Calculations on Ba4HfAs4 (P-43n) with HSE06 hybrid DFT yield a calculated E_g of 1.73 eV.
Calculations on Cs5KTi2O7(101) (P-1) with r2SCAN meta-GGA yield an ionisation energy of 3.45 eV.
Calculations on ordered In0.25Ga0.75Se (P3m1) with r²SCAN+rVV10 yield a calculated E_g of 1.14 eV.
With r²SCAN+rVV10, we obtain for TmLuO3(11-20) (R-3) a surface formation energy of 1.75 J m⁻².
With r²SCAN+rVV10, we obtain for ZnSb2 (Pna21) a net magnetization of 0.00 Bohr magnetons per atom.
Calculations on the (11-2) surface of Bi2MnTiO6 (Pc) with r²SCAN+U yield a surface formation energy of 0.89 J m⁻².
With r2SCAN meta-GGA, we obtain for ordered Ta0.75Nb0.25N (P-6m2) a net magnetization of 0.00 Bohr magnetons per atom.
Calculations on BaSr2Be4Si4B4O21 (Pmn21) with r2SCAN meta-GGA yield a theoretical density of 3.87 g/cm³ and a cohesive energy of 6.45 eV/atom.
Calculations on CaZn2(10-12) (P63/mmc) with r2SCAN meta-GGA yield a work function of 2.79 eV.
With r2SCAN meta-GGA, we obtain for ScSbO4(011) (P21/c) an ionisation energy of 7.77 eV.
With HSE06 hybrid DFT, we obtain for GeSiB31As31 (R3m) a calculated E_g of 1.72 eV.
With PBEsol, from the optical spectrum, we obtain for ZrTaC2 (R-3m) (wavelength: 633, thickness: 10) a free-carrier plasma frequency ω_p of 6.06 eV.
Measurements on GaS (P63/mmc) find a volume of 21.57 Å³/atom (diffraction). Calculations on GaS (gallium monosulfide) (R-3m) with r²SCAN+rVV10 yield a volume of 21.6 A^3/atom.
With r²SCAN+rVV10, we obtain for NaIn2S3 (Immm) an enthalpy of formation of -0.92 eV/atom.
With r²SCAN+rVV10, we obtain for CsCuAuVTe4 (Pna21) a calculated E_g of 0.67 eV.
With AMSET without the carriers' screening of phonons (r²SCAN's bands fitted to HSE06's, with spin-orbit coupling), we obtain for Te3S (P3121) (temperature: 600, bands: hse06, carriers: electrons, doping: 19) a μ_e (AMSET, 600 K) of 38 cm2/V·s, a second-best-axis μ_n at 600 K computed with AMSET of 37 cm2/V·s, a Fröhlich scattering fraction for electrons in the impurity-free crystal at 600 K of 79 %, a Fröhlich scattering rate for electrons in the pristine material at 600 K of 54.5 per ps, an electron drift mobility μ computed using AMSET at a carrier density of 10¹⁹ cm⁻³ and 600 K of 34 cm2/V·s and an n-type electrical conductivity from AMSET at a carrier density of 10¹⁹ cm⁻³ and T = 600 K of 55 S/cm.
With r²SCAN+U, we obtain for MgNiMnF6 (P42nm) (remark: the magnetic order is undecided) a site magnetic moment (max.) of 4.25 μB, a spontaneous magnetization of 0.00 T and an E(lowest non-FM order) − E(FM) of -11 meV per magnetic atom.
Calculations on LiTiPtIn (F-43m) with r2SCAN meta-GGA yield a Λ_50 at 300 K (phonon BTE, r2SCAN) of 12.0 nm and a fractional four-phonon contribution to the inverse lifetime of heat-carrying phonons at 300 K from Boltzmann transport theory at the r2SCAN level of 39.3 %.
With HSE06 hybrid DFT, we obtain for PdO2 (Pa-3) a calculated minimum vertical gap between the valence and conduction bands of 1.15 eV.
With r²SCAN, from the optical spectrum, we obtain for SrMg2Pd2 (I4/mmm) a free-carrier plasma frequency ω_p of 5.30 eV.
With r2SCAN meta-GGA, we obtain for ordered Ta0.5Nb0.5MnCo2 (P4/mmm) a K_0 of 196 GPa.
Calculations on Sr2AgSc2Ge2VO12 (I41/acd) with DFT (PBEsol) yield a modulus of elasticity in shear of 53 GPa and an elastic modulus (E) of 137 GPa.
Measurements on Zn (phase not stated) find a band gap of 0 eV (a metal, no gap). With r2SCAN meta-GGA, we obtain for body-centered cubic zinc metal a calculated E_g of 0.00 eV.
With r2SCAN meta-GGA, we obtain for Ir2Pt6BeSi3(11-20) (R3m) a work function of 5.16 eV.
With r²SCAN, at 300 K with vibrations, we obtain for PtGe2O6 (P42/mnm) a mean atomic volume at T = 300 K (r²SCAN, lattice vibrations included) of 9.93 A^3/atom.
With DFT (PBEsol), we obtain for Au2Si (Fm-3m) a volume of 17.6 A^3/atom.
Calculations on Ni3InGe2 (P6/mmm) (spin-orbit: if heavy) with r2SCAN meta-GGA yield a r2SCAN square-wire resistivity ρ (w = 8 nm, T = 300 K, any SOC correction included) of 11.8 uOhm cm.
With r2SCAN meta-GGA, we obtain for Cs8Pt (I4/m) a volume of 93.9 A^3/atom.
Calculations on Tl3TmF6 (P21/c) with r²SCAN+rVV10 (remark: 4f moments left out) yield a net magnetization of 0.00 Bohr magnetons per atom.
Calculations on CuZnAuSiTe4 (I-4) (temperature: 300) with r²SCAN+rVV10 yield a largest principal value of the r2SCAN BTE lattice thermal conductivity tensor at 300 K of 1.71 W/(m·K), an isotopically pure average lattice thermal conductivity at 300 K (r2SCAN, BTE) of 1.59 W/(m·K), a fractional four-phonon contribution to the inverse lifetime of heat-carrying phonons at 300 K from Boltzmann transport theory at the r2SCAN level of 24.7 %, a Λ_50 at 300 K (phonon BTE, r2SCAN) of 37.4 nm, a lattice thermal conductivity along the a axis at 300 K from the Boltzmann transport equation with r2SCAN of 1.71 W/(m·K) and a lattice thermal cond. κ_latt ∥ b (T = 300 K, r2SCAN, Boltzmann eq.) of 1.71 W/(m·K).
Calculations on Cs3AgZnGaSb3 (P-6) with HSE06+D3 yield a volume of 35.0 A^3/atom.
Calculations on Fe6Co2Sn (R-3) with r2SCAN meta-GGA yield a volume of 12.5 A^3/atom.